Calculated properties

crystal	symmetry	system	experimental value	theory	remark	result
ordered Ge0.5Si0.5O2	Cmmm, No. 65	under uniaxial strain of +2% in the [100] direction	-	r²SCAN	-	hole mass (harmonic mean over directions) 1.304 m_e; energy relative to the unstrained cell 4.914 meV/atom; uniaxial stress, positive in tension 9.574 GPa
lead cadmium sulfide PbCd2S3	Cc, No. 9	under uniaxial strain of -1.2% in the [010] direction	-	GGA-PBEsol	-	energy relative to the unstrained cell 0.065 meV/atom; uniaxial stress, positive in tension -0.076 GPa
CsCl-type tin antimonide	Pm-3m, No. 221	-	-	r²SCAN	-	energy of formation 0.3 eV/atom
ilmenite magnesium metatitanate	-	pressurized to 2.5 GPa	MgTiO3 (geikielite, R-3) at ambient pressure: band gap = 3.7 eV	GGA-PBEsol	-	computed band gap 3.6 eV
wurtzite gallium(III) arsenide	-	+0.75% equibiaxial strain in (0001)	-	PET-OMAD-S (machine-learned potential)	-	energy relative to the unstrained cell 1.216 meV/atom; mean in-plane stress, positive in tension 1.126 GPa
GaAlB2N4	Pmm2	-	-	rVV10	-	volume 11 Å³/atom
fcc palladium	-	-	longitudinal speed of sound = 4.64 km/s (cubic, 0 K), transverse speed of sound = 1932 m/s (polycrystal, 293 K), Debye temperature = 275 K (fcc, calorimetric, approximate)	GFN1-xTB (tight binding)	-	longitudinal speed of sound in a polycrystal 3.863 km/s; transverse speed of sound in a polycrystal 1.065 km/s; elastic Debye temperature 144.0 K
Cd3AlGaSnO8	Cm	-1% biaxial strain in the (010) plane	-	GGA-PBE	-	lattice constant a 18.16 Å; lattice constant b 3.408 Å; lattice constant c 5.904 Å; density 6.235 g/cm³; mean distance to the nearest neighbour 2.016 Å; shortest distance from Al to its first shell of neighbours 1.872 Å
Al2AsSb	P-4m2	-	-	HSE	-	computed band gap 1.4 eV
GaP	P63mc	on the lattice of GaAs	-	r²SCAN	-	lowest optical phonon at the zone centre (negative if imaginary) 86.77 cm⁻¹
ordered Mg0.5Hg0.5Se	R3m, No. 160	-1.6% equibiaxial strain in (0001)	-	GGA-PBE	-	energy relative to the unstrained cell 3.695 meV/atom; mean in-plane stress, positive in tension -1.289 GPa
La2YTi3O9	P-3m1	at 8 GPa	-	GGA-PBE	-	volume 12 Å³/atom
SnPtS4	-	sheet, +3.6% biaxial strain in its plane	-	GGA-PBEsol	-	electron affinity 4.9 eV
yttrium scandium tantalum oxide YScTa2O8	C2, No. 5	shear strain of +4.5% between the [100] and [010] directions	-	LDA	-	mean electron mass 1.49 m_e
cubic perovskite KNiF3	Pm-3m	-	-	PW91	-	net moment 0.0 μB/atom
wurtzite SiGe	P63mc	-2% uniaxial strain along [1-100]	Si0.5Ge0.5 (diamond-type random alloy, Fd-3m): highest zone-centre phonon = 490 cm⁻¹ (film, 300 K, Raman scattering)	Tersoff (force field)	without LO-TO splitting	top optical phonon 460 cm-1
ordered Sn0.75Si0.25O2	Immm, No. 71	Immm ordering	-	GGA-PBEsol	-	lattice constant a 6.157 Å; lattice constant b 6.552 Å; lattice constant c 6.563 Å; density 6.425 g/cm³; mean distance to the nearest neighbour 1.906 Å
Au (gold)	I4/mmm, No. 139	-	Au (Fm-3m): volume = 16.96 Å³/atom (diffraction)	GGA-PBEsol	-	volume 17 Å³/atom
Al4PAs3	Pmm2	+2.25% biaxial strain in the (001) plane	-	GGA-PBEsol	-	volume 23 Å³/atom
BaAl4 intermetallic	I4/mmm, No. 139	-	-	GGA-PBEsol	-	volume 23 Å³/atom
magnesium hafnium oxide MgHf2O5	Cmcm, No. 63	-	-	MACE-MPA-0 (machine-learned potential)	-	volume 14 Å³/atom
CoMn intermetallic	R-3m, No. 166	-	-	GGA-PBEsol	-	mean Fermi velocity 3.225 10⁵ m/s
Fe3SO6	R3	-	-	HSE	-	largest spin moment on one atom 4.050 μB
cubic diamond (carbon)	-	pressurized to 2 GPa	C (diamond, Fd-3m) at ambient pressure: band gap = 5.45 eV (298 K)	GW (G₀W₀@PBE)	-	computed band gap 5.5 eV